Computed values

1. Ca3SnSe4 (space group P4/mmm, No. 123), (001)-plane biaxial strain: -2.4%: HSE06 calculated smallest direct gap 0.504 eV, E_strained − E_unstrained 13.71 meV per atom, direction-averaged in-plane stress σip (positive for tension) -3.664 GPa
2. NaCuS (space group P-6m2, No. 187): PBEsol calculated smallest direct gap 0.287 eV
3. In2Al2PSb2As (space group C2, No. 5): HSE06 calculated smallest direct gap 1.517 eV
4. MgInAlSe4 (space group I-4, No. 82): DD-RSH-CAM calculated smallest direct gap 3.390 eV
5. GaInS2 (space group R3m): HSE06 calculated smallest direct gap 1.816 eV
6. LaLu5WO12 (space group P1, No. 1): HSE06 calculated smallest direct gap 4.402 eV
7. KIF (space group I4/mmm, No. 139): r2SCAN calculated smallest direct gap 1.618 eV
8. CsMgCl3 (space group Pm-3m), on the lattice of CsCdCl3: HSE06 calculated smallest direct gap 5.126 eV [lab value: unstrained CsMgCl3 (P63/mmc): band gap = 8.5 eV]
9. InGaAlAs3 (space group P3m1, No. 156), uniaxial strain ε = -3% along [0001]: LDA (VWN) calculated smallest direct gap 0.207 eV
10. ZnTiIrGa (space group F-43m, No. 216): HSE06 calculated smallest direct gap 1.171 eV
11. CsAuCdTe2 (space group Cmme): HSE06 calculated smallest direct gap 2.722 eV
12. BeHgS2 (space group Cm, No. 8), (001)-plane biaxial strain: +1.5%: HSE06 calculated smallest direct gap 2.087 eV